Simulation summary

r2SCAN meta-GGA predicts that TiPt4S4Se6 [P3m1] has a N(E) within ~0.4 eV of E_F of 0.193 states/eV per atom.
r2SCAN meta-GGA gives a Hg substitutional on Ag in CaAg2S2 [P-3m1] (1 of 18 replaced) a ΔE_sub of 1.14 eV.
HSE06 hybrid DFT gives the (110) surface of VSnO4 [I41md] (6.9 Å film) a largest on-site spin moment of 0.965 Bohr magnetons.
SOGGA gives a film, in (110) orientation, of Hf5RuRh4 (about 9 Å thick, with nickel in place of the outermost rhodium) a work function Φ of 3.84 eV.
r2SCAN meta-GGA predicts that ordered CdSe0.375S0.125Te0.5 [Pm] has a calculated electronic band gap of 0.58 eV.
r2SCAN meta-GGA predicts that Mn3Se4Te2 [P3m1] has a N(E) within ~0.4 eV of E_F of 0.342 states/eV per atom, a DOS spin polarization near E_F of 70.35 % and a largest on-site spin moment of 3.570 Bohr magnetons.
r2SCAN meta-GGA gives Ta4Co3IrGe4 [Pm] a theoretical density of 13.44 g cm⁻³, a mean nearest-neighbour distance of 2.452 Å, an a-axis lattice constant of 6.330 Å, a b-axis length of 3.758 Å, a unit cell dimension c of 7.183 Å and a β angle of the conventional unit cell of 90.35 °.
HSE12 predicts that a sheet of V2CdBr6 [C2/m] (1 layer) (remark: not the ground state) has a conduction band minimum below the vacuum level of 2.88 eV.
MACE-MPA-0 (machine-learned potential) gives the (100) surface of PuOs2Si2 [I4/mmm] (4.1 Å film) a γ_surf of 2.07 J/m².
DFT (PBEsol) predicts that Ca5Ir3O12 [P-62m] has a N(E) within ~0.4 eV of E_F of 0.519 states/eV per atom.
PET-OMat-S (machine-learned potential) predicts that As substituting for Se (site 1 of 7) in Pt4Se7Te [P3m1] (1 in 21) (remark: doubtful: it includes the strain energy of another functional's geometry) has a ΔE_sub of 0.33 eV.
TM predicts that a W substitutional on Ta in ordered Ta0.5Nb0.5Mo [P4/mmm] (1 of 8 replaced) (remark: doubtful: it includes the strain energy of another functional's geometry) has a ΔE_sub of 0.19 eV.
MACE-MPA-0 (machine-learned potential) gives MnAgIn2Se3S [Cm] a compression modulus of 38 GPa.
r2SCAN meta-GGA predicts that the (101) surface plane of MgIn2Po4 [I-42m] (17.1 Å slab) has a calculated lowest direct bandgap of 0.683 eV.
r2SCAN meta-GGA gives a Sb substitutional on Ta in L12 TaRh3 [Pm-3m] (1 of 8 replaced) a N(E) within ~0.4 eV of E_F of 0.583 states/eV per atom.
HSE06+BSE gives strontium scandate (SrSc2O4) [Cmcm] a ground-state direct-exciton binding energy of 0.566 eV and a 589 nm refractive index with excitonic contributions included of 2.064.
r2SCAN meta-GGA gives Pd6Ga8Al [R-3] a formation enthalpy of -0.58 eV per atom.
rev-vdW-DF2 predicts that the neutral Hf vacancy in HfCrAlC [P-6m2] (32-atom supercell, elemental reference states) (remark: doubtful: it includes the strain energy of another functional's geometry) has an E_form of 4.24 eV.
In the lab, UN (Fm-3m) shows a band gap of 0 eV (a metal, no gap). DFT (PBEsol) gives NaCl-type uranium(III) nitride a calculated electronic band gap of 0.00 eV.
DFT (PBEsol) predicts that ScNi2Pt2Au [Imm2] (remark: doubtful: the cell and its end members may not have kept one structure) has an energy of mixing ΔE_mix (reference states: ScNi4Au and ScPt4Au, both in space group F-43m) of -64.81 meV atom⁻¹.
r2SCAN meta-GGA gives a Sn substitutional on Al in Ti6RuAlC4 [P-6m2] (1 of 4 replaced) a ΔE_sub of -0.34 eV.
DFT (PBEsol) predicts that Li2TlAsSe4 [I-42m] has a C33 of 29.26 GPa, a C44 of 11.20 GPa, a highest Gamma-point phonon wavenumber of the calculated cell of 323.4 cm⁻¹, a Poisson's ratio ν_H in the Hill approximation of 0.300, a longitudinal wave velocity of the polycrystalline aggregate of 2.898 km/s and a polycrystalline transverse sound velocity of 1.549 km/s.
HSE06 hybrid DFT predicts that I substituting for Cl (next to 1 Cu) in Cs2PdCuCl6 [I4/mmm] (1 in 24) has a N(E) within ~0.4 eV of E_F of 0.186 states/eV per atom.
HSE06+D3(BJ) gives a neutral native As interstitial in Te3As4 [C2/m] (As-rich limit, 42-atom supercell) (remark: doubtful: it includes the strain energy of another functional's geometry) an E_form of 1.75 eV.